Within LDA, a film, in (110) orientation, of SiO₂ (thickness ~12 Å, Se replacing the outermost O atoms) is found to have a mean distance to the nearest neighbour of 1.646 Å, a height between the outermost atoms of 12.89 Å and a distance from a replaced site to the nearest atom of the rest of the film of 2.069 Å. B2 AlCo [Pm3̄m, no. 221] was studied in optB88-vdW, where its elastic Debye temperature equals 607.8 K. In experiments on AlCo (Pm-3m), the Debye temperature is 630 K (calorimetric, adiabatic low-temperature calorimetry). Within LDA (VWN), the Hg₂In(1 0 0) surface [I4/mmm, no. 139] (3.7 Å thick layer) is found to have a density of states within about 0.2 eV of the Fermi level of 0.569 states/eV per atom. Within PBE, a neutral fluorine-site vacancy (V_{F}) in rocksalt RbF [Fm3̄m, no. 225] (32-atom supercell) is found to have a net spin moment of the cell of 1 μB and a largest spin moment on one atom of 0.016 μB. A two-dimensional crystal of CdSbSe₃ [C2/m, no. 12] (1 monolayer) was studied in PBE0@PBE, where its calculated smallest direct gap equals 2.298 eV. The (100) surface of LaCuAl3 [I4mm] (6.5 Å film) was studied in PBE+D3(BJ) (remark: doubtful: it includes the strain energy of another functional's geometry), where its surface energy equals 1.62 J/m2. Within LDA, a two-dimensional crystal of TiMoSe₄ [Pmma, no. 51] (1 monolayer) is found to have a density of states within about 0.2 eV of the Fermi level of 0.567 states/eV per atom. Within WC, a two-dimensional crystal of Al₂TeSe (remark: doubtful) is found to have an ionization energy of 5.21 eV. A neutral sulfur-site vacancy (V_{S}) (site 4 of 6) in HgZnS₂ [Cm, no. 8] (vs. pure elements, 36 atoms/cell) was studied in SevenNet-0 (machine-learned potential), where its defect formation energy equals 1.51 eV. A neutral thallium-site vacancy (V_{Tl}) in corundum-type Tl₂O₃ (30-atom supercell) was studied in PBEsol (remark: doubtful: the moment doesn't fit the electron count, so bands are partly filled on this k-mesh), where its net spin moment of the cell equals 3.125 μB and its largest spin moment on one atom equals 0.626 μB. Co₂Ir₂C [P4/mmm, no. 123] was studied in optB88-vdW, where its net moment equals 0.73 μB/atom. Within PBEsol, a neutral germanium-site vacancy (V_{Ge}) (next to 1 Ge and 3 Si) in Ge₃Si₅ [Amm2, no. 38] (32-atom supercell, Ge-rich conditions) (remark: doubtful) is found to have a defect formation energy of 3.09 eV. the SnGeSi₄(0 1 0) surface [Imm2, no. 44] (H-terminated 18.0 Å slab) was studied in PBEsol, where its ionization energy equals 4.11 eV. InAlGa₂O₆ [Cm, no. 8] was studied in MACE-MPA-0 (machine-learned potential), where its bulk modulus equals 141 GPa. Al3Ga3AsP5 [Cm] was studied in PET-MAD-S 1.6 (machine-learned potential), where its energy of formation equals -0.61 eV/atom. Within PET-MAD-S 1.6 (machine-learned potential), a neutral hafnium-site vacancy (V_{Hf}) in Hf₂S [P6₃/mmc, no. 194] (24-atom supercell, Hf-rich conditions) is found to have a defect formation energy of 2.78 eV. Hg2Zn3S4Se [Imm2] was studied in PBEsol, where its lattice constant a equals 3.932 Å, its lattice constant b equals 3.953 Å, its lattice constant c equals 28.42 Å, its density equals 6.049 g/cm³, its mean distance to the nearest neighbour equals 2.384 Å and its shortest distance between two atoms equals 2.334 Å. The (100) surface of α-TiO [C2/m] (14.1 Å film) was studied in PBEsol, where its surface energy equals 2.50 J/m2. A neutral titanium-site vacancy (V_{Ti}) (next to 4 C and 2 N) in Ti₄C₃N [Pm3̄m, no. 221] (vs. pure elements, 32 atoms/cell) was studied in MACE-MPA-0 (machine-learned potential), where its defect formation energy equals 6.71 eV. A film, in (010) orientation, of Nb₂As₃P (film thickness ~8 Å, plane indexed on the ordered lattice, Bi replacing the outermost As atoms) was studied in r²SCAN, where its density of states within about 0.2 eV of the Fermi level equals 0.459 states/eV per atom. Within PBEsol, a neutral silicon-site vacancy (V_{Si}) (site 1 of 2) in LaSi₂NbO₈ [I4̄m2, no. 119] (vs. pure elements, 36 atoms/cell) is found to have a defect formation energy of 11.63 eV. Within revPBE, a neutral nitrogen interstitial (Nᵢ) in Ti [Fm3̄m, no. 225] (vs. pure elements, 27 atoms/cell) (remark: doubtful: it includes the strain energy of another functional's geometry) is found to have a defect formation energy of -3.49 eV. the VMoCo₂Si₂(1 0 0) surface [Pmn2₁, no. 31] (5.3 Å thick layer) was studied in PBEsol, where its surface energy equals 3.26 J/m2. the Hg₂SSe(112̄0) surface [P3m1, no. 156] (4.2 Å thick layer) was studied in PBEsol, where its electron affinity equals 4.10 eV.